MoO3-II (P21/m), -1.5% uniaxial strain along [001] | r2SCAN+rVV10 | volume 12.2 Å³ per atom [measured: unstrained MoO3 (Pnma): volume 12.68 Å³/atom (293 K, diffraction)]
NiRu (P4/mmm), fixed NiPt cell | TPSS | electronic DOS in a window of about ±0.2 eV centered on the Fermi energy 1.458 states/eV per atom | average Fermi velocity 3.635 10⁵ m/s | largest local spin magnetic moment μ_spin 0.001 μ_B
Sn5SSe3Te (I4mm), on the lattice of Pb5SSe3Te | DFT-r2SCAN | average nearest-neighbor distance ⟨dNN⟩ 2.794 Å | average nearest-neighbor distance at the 6-coordinate Sn site 3.135 Å
CaBiO2I (I4mm) | DFT-r2SCAN | volume 21.5 Å³ per atom
LaCuAgGe₂ (I4̄m2) | DFT-PBEsol | lowest optical-branch frequency at the BZ center (negative for an imaginary mode) 54.91 cm^-1 | basal-plane resistivity due to electron-phonon scattering at room temperature 15.94 uOhm cm | e-ph resistivity at room temperature (I ∥ c) 15.26 uOhm cm | λ 0.286 | electron mean free path at room temperature 12.36 nm
Y3SnC (Pm-3m) | DFT-r2SCAN | electronic DOS in a window of about ±0.4 eV centered on the Fermi energy 0.408 states/eV per atom
PtNi (R3̄m), biaxially strained by -1% in the (112̄0) plane | DFT-PBEsol | electronic DOS in a window of about ±0.2 eV centered on the Fermi energy 1.466 states/eV per atom | average Fermi velocity 3.342 10⁵ m/s | spin polarisation of the electronic states near the Fermi level -60.65 % | largest local spin magnetic moment μ_spin 0.755 μ_B | E(ε) − E(0) 3.484 meV atom⁻¹ | average in-plane stress (tensile positive) -4.322 GPa [measured: unstrained Ni0.5Pt0.5 (alloy, Fm-3m): ordered moment 0.28 μB (for Ni, magnetic diffuse neutron scattering)]
LiCa₂AgCl₆ (R3) | DFT-PBEsol | static dielectric constant ε0 8.5
Cu₃VS₃Te (R3m) | DFT-PBEsol | average electron effective mass 1.55 m0
GaPbO₃ (P3̄1m) | MACE-MPA-0 (machine-learned potential) | lowest optical-branch frequency at the BZ center (negative for an imaginary mode) -99.03 cm^-1
PbCdSnS₃ (P3m1) | DFT-PBEsol | volume 23.0 Å³ per atom
Bi-IV (Cmce) | GAM | volume 33.6 Å³ per atom [measured: Bi (R-3m): volume 35.07 Å³/atom (78 K, diffraction)]
AgGeSeS₂ (C2/m) | BEEF-vdW | volume 26.2 Å³ per atom
Sn₃PtS₆Se₂ (P3m1), uniaxial [112̄0] strain of +1.2% | PET-OMat-S+D3(BJ) (machine-learned potential) | volume 22.2 Å³ per atom
Ca₂PtFeN (P4/mmm) | DFT-PBEsol | volume 16.8 Å³ per atom
Zr₂RhAu (P4/mmm) | DFT-PBEsol | bulk modulus K 154 GPa
A15 Ta3Au (Pm-3n), +0.5% uniaxial strain along [001] | DFT-PBEsol (remark: without LO-TO splitting) | highest phonon wavenumber at q = 0 (without LO–TO splitting) 205 cm^-1
SnTe (R3̄m), biaxially strained by +1.5% in the (0001) plane | optB88-vdW (remark: doubtful: differences from other cells or methods may come from unequal k-meshes, smearings or other settings; without LO-TO splitting) | highest phonon wavenumber at q = 0 (without LO–TO splitting) 155 cm^-1
LaYCu₂S₄ (P3̄m1) | DFT-PBEsol | average electron effective mass 0.79 m0
Au₃B₂ (R3̄c), fixed Pt₃B₂ cell | DFT-PBEsol | electronic DOS in a window of about ±0.2 eV centered on the Fermi energy 0.345 states/eV per atom
MgPb₂SnSe₄ (C2/m), external pressure of 2 GPa | DFT-HSE06 | distance from Pb to its farthest first-shell neighbor 3.154 Å | ΔV/V -3.490 %
ordered SrCdSi₀.₅Ge₀.₅ (P4mm) | mBEEF | volume 26.2 Å³ per atom
ordered AgAlS₀.₅Se₁.₅ (C2), uniaxial [100] strain of +3.6% | DFT-PBEsol | volume 23.3 Å³ per atom
CaPbMo2O8 (I-4) | PET-OMAD-S (machine-learned potential) | volume 13.8 Å³ per atom